Calculations on CoCrGe in #194 with DFT (r2SCAN) yield a density of 8.086 g/cm³, a mean distance to the nearest neighbour of 2.443 Å, a lattice constant a of 4.050 Å, a lattice constant c of 5.307 Å and a mean distance from the Cr site to its 14 nearest neighbours of 2.684 Å. In the lab, it shows a = 4.092, c = 5.145 Å (300 K, diffraction).